First-principles data

When InGaAl2P4 [Cm, No. 8] (-1.5% (001) biaxial strain) is calculated with PBEsol, the a-axis lattice constant is 12.85 Å, the lattice parameter b is 3.874 Å, the c-axis lattice parameter is 6.879 Å, the density ρ is 3.560 g/cm3, the mean nearest-neighbour distance is 2.363 Å and the shortest Ga nearest-neighbour distance is 2.331 Å.
When SrMg4Al [P-6m2] is calculated with LDA, the formation energy is 0.03 eV/atom.
We ran RPBE+D3 on HgIn [R-3m] and found that its average DOS within approximately ±0.2 eV of the Fermi level is 0.439 states/eV per atom and its mean Fermi speed is 11.91 10⁵ m/s.
When a freestanding sheet of ordered PbS0.5Se0.5 is calculated with PBEsol (remark: doubtful), the electron affinity χ is 3.17 eV.
When HfTi3Si4 [Pmm2] is calculated with LAK (remark: doubtful: it includes the strain energy of another functional's geometry), the formation energy is -0.38 eV/atom.
We ran PBEsol on GeHfO4 [P-3m1, No. 164] (P3m1 configuration, 38% heteroatomic pairs) and found that its maximum zone-centre vibrational frequency of the computational cell is 1049 1/cm and its energy relative to the ordered P-6m2 structure is 64.08 meV per atom.
When LaCo2BO6 [R32, No. 155] is calculated with PBE, the density ρ is 5.713 g/cm3, the mean nearest-neighbour distance is 1.740 Å, the a-axis lattice constant is 5.040 Å and the mean bond length between the Co site and its 6 nearest neighbours is 2.038 Å.
When PtTe [R-3m, No. 166] is calculated with optB88-vdW, the cell volume per atom is 24.4 Å3/atom. In the lab, PtTe (R-3m) shows a volume of 22.65 Å³/atom (diffraction).
When InB3N4 [P3m1] is calculated with PET-MAD-S 1.6 (machine-learned potential) (remark: without LO-TO splitting), the ω_max(Γ) is 1254 1/cm.
When GaAlNP [P3m1, No. 156] is calculated with SevenNet-l3i5 (machine-learned potential), the VRH shear modulus G is 30.08 GPa, the Young's modulus (Voigt–Reuss–Hill average) is 80.99 GPa, the elastic modulus C11 is 122.3 GPa, the elastic modulus C12 is 66.70 GPa, the elastic modulus C13 is 61.20 GPa and the elastic modulus C33 is 175.0 GPa.
We ran rev-vdW-DF2 on VMo3Se8 [Imm2, No. 44] and found that its formation energy is -0.68 eV/atom.
We ran LDA on MnNiP [P-62m, No. 189] and found that its cell volume per atom is 10.6 Å3/atom.
We ran PBE+D3(BJ) on In2Ga2SSe3 [P3m1, No. 156] and found that its calculated band-gap energy is 0.59 eV.
When MnFeCo2Pt2Ni2 [P4/mmm, No. 123] (+1.2% (001) biaxial strain) is calculated with PBE, the cell volume per atom is 12.7 Å3/atom.
We ran PBEsol on PtPdNi2Ge4 [Pm] (+1.2% biaxial strain in the (001) plane) and found that its average DOS within approximately ±0.2 eV of the Fermi level is 0.266 states/eV per atom, its strain-induced change in total energy is 2.729 meV per atom and its average in-plane stress (tensile positive) is 2.615 GPa.
When InAl3O6 [Cm] is calculated with PBEsol (remark: doubtful: it includes the strain energy of another functional's geometry), the formation energy is -2.58 eV/atom.
We ran LAK on ordered Mg0.5Zn0.5O [P3m1, No. 156] (-1% (0001) biaxial strain) and found that its cell volume per atom is 12.0 Å3/atom.
We ran r2SCAN on Hf3Nb5C2N6 [Amm2, No. 38] (+2% (001) biaxial strain) and found that its maximum first-shell bond length around nitrogen is 2.366 Å and its strain along the (001) plane normal is -1.499 %.
We ran PBEsol on YSc2GaN4 [C2/m] (-2.4% uniaxial strain along [001]) (remark: doubtful: the gap is so narrow that the bands may be inverted) and found that its conduction-band effective mass is 0.19 m_0.
We ran PBEsol0 on Ba2SnTiO6 [P4/mmm] and found that its calculated direct band gap is 4.158 eV.
When Ba8As4OH2 [I4/mmm, No. 139] (same cell size and shape as Ba8Sb4OH2) is calculated with HSE03, the calculated band-gap energy is 1.19 eV.
We ran WC+SOC on RuNi [P4/mmm] (+4.5% shear strain between [001] and [100]) and found that its calculated band-gap energy is 0.00 eV.
We ran LDA on ZrMoSiN [R3m, No. 160] and found that its softest optical mode frequency at q = 0 (negative if unstable) is 159.3 1/cm.
We ran LDA on CoPt2NiSi2 [R-3m] and found that its a-axis lattice constant is 3.600 Å, its c-axis lattice parameter is 22.38 Å, its density ρ is 11.18 g/cm3 and its mean nearest-neighbour distance is 2.414 Å.